DFT results

1. Ge1 Mg1 P2 (I-42d): PBEsol+D3 calculated energy gap 1.25 eV; vs measured: Ge1 Mg1 P2 (sphalerite, F-43m): band gap 2.0 eV
2. VFeCoNi (Pmmm): SevenNet-l3i5 (machine-learned potential) (remark: without LO-TO splitting) ω_max(Γ) 272 1/cm
3. Al1 Ba3 Sn2 Zn1 (Imm2): DFT (r2SCAN) N(E) within ~0.2 eV of EF 0.529 states/eV per atom, G_VRH 18.71 GPa, aggregate Young's modulus Y (VRH) 46.94 GPa, polycrystalline Poisson's ratio ν (Hill average) 0.255, longitudinal wave speed cL in a polycrystal 3.394 km s⁻¹, isotropic aggregate VS 1.948 km s⁻¹
4. S4 Ta2 Te2 W1 (P3m1): GAM N(E) within ~0.2 eV of EF 0.753 states/eV per atom
5. La1 Pb1 Ru1 Si1 (P21/m), +2% axial strain in the [010] direction: DFT-PBEsol volume 22.1 Å^3/atom
6. Fe1 Ni6 Pd1 (P-6m2): DFT (r2SCAN) calculated energy gap 0.00 eV
7. Br2 Cl1 Cs2 Hg2 I3 (Pm), +1.6% axial strain in the [001] direction: DFT (LDA) (remark: doubtful: the cell may not be fully relaxed) hole effective mass (harmonic mean over directions) 1.720 mₑ
8. B4 Co3 Fe4 Mn1 (Amm2): DFT (r2SCAN) mass per unit volume 7.609 g/cm^3, average nearest-neighbor distance 2.110 angstrom, lattice constant a 7.175 angstrom, lattice parameter b 4.216 angstrom, c lattice constant 7.190 angstrom, mean Mn-site bond distance (CN = 15) 2.501 angstrom
9. Co1 Ni2 Pt1 Si4 (I4mm), biaxially strained by +2.4% in the (001) plane: optB88-vdW N(E) within ~0.2 eV of EF 0.385 states/eV per atom
10. Fe1 Pd8 (I4/mmm): DFT-PBEsol calculated energy gap 0.00 eV
11. Na3 Te4 V1 (R3m), 3 GPa: hybrid DFT (HSE06) calculated lowest direct bandgap 0.677 eV
12. Si2CGe (C2/m): LAK average electron speed at the Fermi level 7.698 10⁵ m/s
13. Co9 Ti1 V1 W1 (R3m), biaxially strained by -1.2% in the (11-20) plane: DFT (r2SCAN) (remark: doubtful) E_strained − E_unstrained 5.448 meV atom⁻¹
14. In3 Rh2 Ti3 (P-62m): DFT (LDA) N(E) within ~0.2 eV of EF 0.622 states/eV per atom
15. O8 Pd4 Sr1 (R-3m), biaxially strained by -3% in the (0001) plane: DFT-PBEsol volume 14.4 Å^3/atom
16. Ag1 Cu1 Ni1 Sn1 (Pmmm), in the AgCuPdSn lattice: DFT (r2SCAN) average nearest-neighbor distance 2.772 angstrom, mean Ni-site bond distance (CN = 12) 2.849 angstrom
17. POFCl2 (P21/c): SevenNet-l3i5 (machine-learned potential) (remark: doubtful: it includes the strain energy of another functional's geometry) ΔHf -1.55 eV atom⁻¹
18. ordered Bi2S0.5Te2.5 (Cm): DFT (LDA) hole effective mass (harmonic mean over directions) 0.184 mₑ
19. Cu2HgGeS3Se (Cm): DFT-PBEsol bulk modulus B 76 GPa
20. NiPt (Amm2), -0.5% uniaxial strain along [001]: MEAM (force field) volume 13.1 Å^3/atom
21. Al1 Mo2 N1 (P63/mmc), in the Mo2CrN lattice: DFT (r2SCAN) N(E) within ~0.2 eV of EF 0.686 states/eV per atom
22. K2 Pd1 S2 (Cmc21): DFT-PBEsol CBM effective mass 0.74 mₑ
23. As1 Na6 P1 S8 (Pm), -2% axial strain in the [001] direction: PBE0 calculated lowest direct bandgap 4.224 eV
24. Mo1 Se6 W2 (P-6m2), 0.5 GPa: r2SCAN+rVV10 volume 21.1 Å^3/atom
25. Co2 Ir1 Ti3 (P-3m1): OFR2 (remark: doubtful: it includes the strain energy of another functional's geometry) ΔHf -0.62 eV atom⁻¹
26. Nb1 S6 Ti1 V1 (Cm): rev-vdW-DF2 ΔHf -1.17 eV atom⁻¹
27. Ba1 Cu1 F1 S1 (P4/nmm): DFT (LDA) hole effective mass (harmonic mean over directions) 0.852 mₑ
28. Ag1 Cd2 In1 Se4 (Cm): vdW-DF-C09 volume 28.1 Å^3/atom
29. Bi5 Cu4 U2 (I4/mmm): DFT (r2SCAN) (remark: not the ground state) ΔHf -0.01 eV atom⁻¹
30. Co2NiCu (P21/m), +1.5% uniaxial strain along [100]: DFT-PBEsol lattice constant a 4.354 angstrom, lattice parameter b 2.441 angstrom, c lattice constant 8.142 angstrom, mass per unit volume 9.340 g/cm^3, average nearest-neighbor distance 2.431 angstrom, minimum distance from Co to its nearest neighbors 2.420 angstrom
31. Mn1 Pb1 Sr1 (P4/nmm): DFT (r2SCAN) (remark: not the ground state) N(E) within ~0.2 eV of EF 0.547 states/eV per atom, spin polarisation in the vicinity of the Fermi level -49.96 %, largest local spin magnetic moment μ_spin 4.085 Bohr magnetons
32. C5 Fe1 O5 (C2/c), 3 GPa: r2SCAN+D3(BJ) lattice constant a 10.97 angstrom, lattice parameter b 6.324 angstrom, c lattice constant 8.604 angstrom, mass per unit volume 2.304 g/cm^3, average nearest-neighbor distance 1.198 angstrom, minimum distance from C to its nearest neighbors 1.138 angstrom; vs measured: C5 Fe1 O5 (C2/c): a = 11.71, b = 6.8, c = 9.28 Å (X-ray diffraction, on the paper's own axes)